Computed values

In the lab, unstrained Se (P3221) shows a smallest direct gap of 1.95 eV (at an unstated temperature). With HSE06@PBE, we obtain for gray selenium (Se) ((0001) in-plane biaxial strain of -1.6%) a calculated smallest direct gap of 0.870 eV.
Measurements on BN (hexagonal layered, P63/mmc) find a smallest direct gap of 6.36 eV (film, 300 K, photocurrent excitation spectroscopy). Calculations on h-BN in P63/mmc, no. 194 with HSE06@PBE yield a calculated smallest direct gap of 4.810 eV.
Experimentally, AgAlTe2 (I-42d) at ambient pressure has a band gap of 2.3 eV. Calculations on AgAlTe2 in P-4m2, no. 115 (pressurized to 1 GPa) with DFT-PBE yield a calculated smallest direct gap of 0.587 eV.
Calculations on HfO6Pb2Zr in I4mm, no. 107 (pressurized to 5 GPa) with DFT-HSE06 yield a calculated smallest direct gap of 3.675 eV.
Calculations on GaO6Sr2V in Fm-3m, no. 225 (at the lattice parameters of Sr2InVO6) with DFT-PBEsol yield a calculated smallest direct gap of 1.353 eV.
Experiment gives unstrained GaP (F-43m) a smallest direct gap of 2.9 eV. With WC, we obtain for zinc blende GaP in F-43m, no. 216 (at the lattice parameters of AlP) a calculated smallest direct gap of 1.466 eV.
Calculations on HfZrTi2O8 in P-4m2 (-2.4% biaxial strain in the (110) plane) with AM05 yield a calculated smallest direct gap of 2.310 eV.
Calculations on InAl3As4 in P-4m2 with r2SCAN+D3(BJ) yield a calculated smallest direct gap of 1.571 eV.
With SCAN, we obtain for BaSnCO in P3m1 (on the lattice of BaGeCO) a calculated smallest direct gap of 1.232 eV.
With GW (G0W0@PBE), we obtain for tetragonal O3PbTi in P4mm, no. 99 a calculated smallest direct gap of 4.135 eV.
Calculations on LuNbO8Si2 in I-4m2, no. 119 ((100) in-plane biaxial strain of +1.2%) with DFT-r2SCAN yield a calculated smallest direct gap of 3.314 eV.
Experimentally, In0.5Ga0.5N (alloy, wurtzite, P63mc) has a band gap of 1.75 eV (film, 295 K, optical absorption). Calculations on InGaN2 in Cm with DFT-PBEsol yield a calculated smallest direct gap of 0.439 eV.
Experimentally, unstrained WO3 (P21/c) has a smallest direct gap of 3.5 eV (direct optical gap, photoelectrochemical). With GW (G0W0@PBE), we obtain for WO3 in Pm-3m (-3% biaxial strain in the (110) plane) a calculated smallest direct gap of 1.892 eV.
In the lab, SnO2 (Pbcn) shows a band gap of 3.74 eV (film, optical transmission). Calculations on α-PbO2-type SnO2 in Pbcn with r2SCAN0 yield a calculated smallest direct gap of 3.746 eV.
With DFT-PBE, we obtain for Zn2SiMoO7 in Cm (on the lattice of Cd2SiMoO7) a calculated smallest direct gap of 2.693 eV.
Calculations on P2PbSi in P3m1, no. 156 with GW (G0W0@PBE) yield a calculated smallest direct gap of 1.663 eV.
Measurements on CdO4Zn3 (alloy, P63mc) find a band gap of 2.46 eV (film, near-band-edge luminescence). Calculations on CdO4Zn3 in P3m1, no. 156 with DFT-HSE06 yield a calculated smallest direct gap of 1.643 eV.
Calculations on Hf3O8Ti in P4/mmm, no. 123 with PBEsol0 yield a calculated smallest direct gap of 3.641 eV.
Calculations on GeO4Si in Fmmm, no. 69 (pressurized to 16 GPa) with DFT-PBEsol yield a calculated smallest direct gap of 4.614 eV.
With DFT-HSE06, we obtain for stannite-type CuInSe4Zn2 (pressurized to 0.5 GPa) a calculated smallest direct gap of 1.322 eV.
With rev-vdW-DF2, we obtain for MoSeTe in P-6m2 a calculated smallest direct gap of 0.516 eV.
With HSE06@PBE, we obtain for Al3O6Y in C2/m, no. 12 a calculated smallest direct gap of 6.381 eV.
With PW91, we obtain for GeSn3Te4 in R3m, no. 160 (remark: doubtful: the gap is so narrow that the bands may be crossed or inverted) a calculated smallest direct gap of 0.108 eV.
With DFT-r2SCAN, we obtain for Cd4HgSe5 in P3m1 (+2.4% biaxial strain in the (0001) plane, other dimensions held) a calculated smallest direct gap of 0.319 eV.